Simulation summary

r2SCAN gives CsCuCl2 (P4/nmm) a formation energy of -1.39 eV per atom.

PBEsol predicts that WRuNi₂ (No. 139) has a formation energy of -0.03 eV per atom.

r²SCAN+D3(BJ) gives AsSb₃Se₂Te₄ (No. 160) a formation energy of -0.15 eV per atom.

TM predicts that ordered Hf₀.₅Zr₀.₅O₂ (No. 88) has a formation energy of -3.58 eV per atom.

r2SCAN gives K₂InBiIBr₅ (No. 1) a formation energy of -1.35 eV per atom.

HSE06 predicts that ordered Mg₀.₅Zn₀.₅SnO₃ (No. 44) has a formation energy of -1.63 eV per atom.

AM05 gives HfTiMoNi (F-43m) a formation energy of -0.24 eV per atom.

LDA predicts that ordered Ca₂Zn₀.₅Cd₀.₅As₂ (No. 8) has a formation energy of -1.02 eV per atom.

r2SCAN predicts that MgRuCuSn (F-43m) has a formation energy of -0.05 eV per atom.

r2SCAN predicts that SrIrPdGa2 (I-4m2) has a formation energy of -0.70 eV per atom.

r²SCAN+D3(BJ)-ATM gives ordered Sn₀.₅SiGe₁.₅N₄ (No. 6) (remark: doubtful: it includes the strain energy of another functional's geometry) a formation energy of -0.46 eV per atom.

HSE06 gives PtSi (No. 129) a formation energy of -0.75 eV per atom. Experiment gives PtSi (Pnma) a formation enthalpy of -120 kJ/mol (298.15 K).

r2SCAN gives SrZrAs₂O₈ (No. 12) a formation energy of -2.38 eV per atom.

r²SCAN+SOC gives C₃Si (No. 51) a formation energy of 0.40 eV per atom.

r2SCAN gives BaMg₄Pb₂Si (No. 123) a formation energy of -0.34 eV per atom.

r2SCAN gives PbCdTe2 (Pmc21) a formation energy of -0.43 eV per atom.